Computed values

* hexagonal GaInO₃: PET-OMAD-S (machine-learned potential) mean atomic volume 11.6 Å3/atom [experiment: volume 11.42 Å³/atom (diffraction)]
* V₂HfC₂ [C2/m, No. 12], ordered C2/m structure: r²SCAN mean atomic volume 11.8 Å3/atom
* Al₄GaSc₃N₈ [Cm, No. 8], biaxial ε∥ = -2%, (010) plane: MS-B86bl (remark: doubtful) hole conductivity effective mass (directional harmonic mean) 3.136 m_0
* Ta2MoS2Se4 [P3m1]: MS0 N(E) within ~0.2 eV of EF 0.512 states/eV per atom
* AlTi₂SmN [P4/mmm, No. 123]: GGA-PBEsol magnetization M 1.23 μB per atom
* Bi2GeO5 [Cmc21], +2% biaxial strain in the (100) plane, other dimensions held: HSE calculated minimum direct band gap 3.735 eV [experiment: Bi2GeO5 (orthorhombic, Cmc21): optical gap 3.35 eV (powder, nanostructure, from absorption edge near 370 nm, nanosheet microflowers, UV-vis diffuse reflectance)]
* CdFe₂Ti [P4/mmm, No. 123]: r²SCAN (remark: doubtful: it relaxed to a cell whose proportions differ from the given one's by over 8%) N(E) within ~0.2 eV of EF 0.667 states/eV per atom, Fermi-surface average of vF 3.292 10⁵ m/s, degree of spin polarisation around EF -31.03 %, shear modulus (VRH average) 43.75 GPa, E_VRH 115.9 GPa, C11 216.9 GPa
* Al₂Co₃Mn [P-3m1, No. 164]: r²SCAN (remark: doubtful: it includes the strain energy of another functional's geometry) enthalpy of formation -0.42 eV atom⁻¹
* Pt₈Co₂Mn [C2/m, No. 12], biaxial ε∥ = -1%, (100) plane: GGA-PBEsol calculated Eg 0.00 eV
* NiTa [Pm-3m, No. 221]: r²SCAN density 13.95 g/cm^3, average nearest-neighbor distance 2.646 Å, a 3.056 Å, mean bond length between the Ni site and its 8 nearest neighbours 2.646 Å
* Zn₂CdSTe₂ [C222, No. 21], biaxial ε∥ = +1%, (001) plane: r2SCAN+SOC calculated Eg 0.21 eV
* Al₂₃V₄ [P6₃/mmc, No. 194]: GGA-PBEsol (remark: without LO-TO splitting) highest phonon wavenumber at q = 0 (without LO–TO splitting) 420 1/cm
* WSr₃S₆ [C2/m, No. 12]: SCAN0 calculated minimum direct band gap 1.940 eV
* PtHf₃Te₈ [P-3m1, No. 164]: r2SCAN+D3(BJ) enthalpy of formation -0.84 eV atom⁻¹
* C₇H₈S [P2₁, No. 4], under 6 GPa pressure: r2SCAN+rVV10 conduction-band effective mass 1.56 m_0
* SnAuLuS₃ [Cmcm, No. 63]: r²SCAN enthalpy of formation -1.15 eV atom⁻¹